Calculated properties

Co4Ni4AsP3 (space group I4mm), at 5 GPa by DFT-r2SCAN => frequency of the lowest Γ-point optical mode (negative values denote imaginary frequencies) 53.75 cm-1
Ca2Pt3Au3Al4 (space group Cmmm) by DFT-PBEsol => shear modulus (VRH average) 58.16 GPa, VRH-averaged elastic modulus E 151.0 GPa, highest Gamma-point phonon wavenumber of the calculated cell 389.1 cm-1, Poisson's ratio (Hill) 0.298, polycrystalline longitudinal sound velocity 4.411 km/s, transverse sound velocity vt of the polycrystalline aggregate 2.367 km/s
CuAu-ordered CuInS2 (space group P-4m2), +3% biaxial strain in the (100) plane by DFT-PBEsol => atomic volume 22 Å3/atom [expt.: unstrained CuInS2 (I-42d): volume = 21.04 Å³/atom (diffraction)]
KCdP (space group P63/mmc) by vdW-DF => atomic volume 30 Å3/atom
WMoRuCu (space group Pmm2) by MACE-MPA-0 (machine-learned potential) => shear modulus (VRH average) 40.38 GPa, VRH-averaged elastic modulus E 115.2 GPa, Poisson's ratio (Hill) 0.426, polycrystalline longitudinal sound velocity 4.954 km/s, transverse sound velocity vt of the polycrystalline aggregate 1.780 km/s, elastic Debye temperature θD 247.0 K
In5AlN6 (space group Cmmm) by r²SCAN+D3(BJ)-ATM => atomic volume 12 Å3/atom
YTeCl (space group P4/nmm) by DFT-PBEsol => elastic Debye temperature θD 284.2 K
strontium peroxide (space group Cmcm) by DFT-PBEsol => static εr 7
LaGa6Pd (space group P4/mmm) by DFT-PBEsol => phonon-limited in-plane resistivity ρab at 300 K 18.03 micro-ohm cm, phonon-limited electrical resistivity ρc at 300 K 40.33 micro-ohm cm, EPC constant λ 0.435, electron mean free path (EMFP) at 300 K 8.436 nm
LiTiIrSn (space group F-43m) by DFT-r2SCAN => formation energy -0.8 eV atom⁻¹
Sr3FeO (space group Pm-3m) by DFT-r2SCAN (remark: doubtful: the run may have ended in a false, metastable or unconverged electronic or spin state) => highest Gamma-point phonon wavenumber of the calculated cell 237.7 cm-1
MgSiAs2 (space group Pna21) by MACE-MPA-0 (machine-learned potential) => frequency of the lowest Γ-point optical mode (negative values denote imaginary frequencies) 60.56 cm-1
titanium(IV) sulfide (space group Pbca) by DFT-PBEsol => atomic volume 17 Å3/atom [expt.: TiS2 (C2/m): volume = 39.12 Å³/atom (diffraction)]
TaNbMoSi6 (space group P2) by DFT-r2SCAN => atomic volume 14 Å3/atom
RbSrCO3F (space group P-6m2) by DFT-r2SCAN => frequency of the lowest Γ-point optical mode (negative values denote imaginary frequencies) 90.24 cm-1, average ε∞ 2.311, static refractive index n(0) averaged over directions 1.520, linear birefringence (e-ray index minus o-ray index) -0.104
Mn2RhIn (space group F-43m), on the lattice of Mn2CoIn by DFT-HSE06 => frequency of the lowest Γ-point optical mode (negative values denote imaginary frequencies) 114.3 cm-1